PET-OMAD-S (machine-learned potential) gives Ni2 Pt1 Ru1 Si4 in #6 ((001)-plane biaxial strain: +1.6%) a volume of 13.3 Å³ per atom.
LDA predicts that L12 LaPd3 in #221 has a volume of 17.4 Å³ per atom. Experiment gives it a volume of 18.98 Å³/atom (diffraction).
MACE-MPA-0 (machine-learned potential) gives ordered Ge2.5Si0.5N4 in #6 a volume of 12.3 Å³ per atom.
PET-OMat-S (machine-learned potential) gives ordered Zn0.5Cd0.5S0.25Se0.25Te0.5 in #25 a volume of 28.7 Å³ per atom.
PET-OMAD-S (machine-learned potential) predicts that orthorhombic NiSi in #62 (under 15 GPa pressure) has a volume of 10.9 Å³ per atom. When NiSi (Pnma) at ambient pressure is measured, the volume is 12.15 Å³/atom (diffraction).
PBEsol gives Fe3 Ru1 Si4 in #146 a volume of 11.3 Å³ per atom.
PET-OMAD-S (machine-learned potential) gives C1 N2 Ti3 in #164 ((11-20)-plane biaxial strain: +0.5%) a volume of 9.5 Å³ per atom.
r2SCAN gives Ba2 O6 Pb1 Ti1 in #123 (under 5 GPa pressure) a volume of 13.8 Å³ per atom.